PBEsol gives Sc2GaAlO6 (P-6m2) (-2.4% biaxial strain in the (11-20) plane) a calculated smallest direct gap of 3.592 eV.
HSE06@PBE gives MgCdSSe (P3m1) (+2.4% biaxial strain in the (10-10) plane) a calculated smallest direct gap of 1.939 eV.
LDA gives cubic SiC7 (P-43m) a calculated smallest direct gap of 3.213 eV.
PBE+D3(BJ) gives P-AuBr a calculated smallest direct gap of 1.522 eV.
PBE+D3(BJ) predicts that γ-Sn3N4 (remark: doubtful: the gap is so narrow that the bands may be crossed or inverted) has a calculated smallest direct gap of 0.074 eV. Experiment gives it a band gap of 1.55 eV (γ, spinel).
GW (G₀W₀@PBE) gives tetragonal NbScO4 (P-4m2) (P = 5 GPa) a calculated smallest direct gap of 3.299 eV. When NbScO4 (monoclinic wolframite-type, P2/c) at ambient pressure is measured, the band gap is 4.8 eV (powder, UV-vis diffuse reflectance).
HSE06 predicts that BaTiO3 (Amm2) has a calculated smallest direct gap of 4.009 eV. When BaTiO3 (tetragonal, P4mm) is measured, the smallest direct gap is 3.13 eV (single crystal, 298 K, from k^2 extrapolation, optical absorption edge).
BLYP predicts that rhombohedral AlScLa2O6 (R-3) (-0.8% equibiaxial strain in (0001)) has a calculated smallest direct gap of 4.471 eV.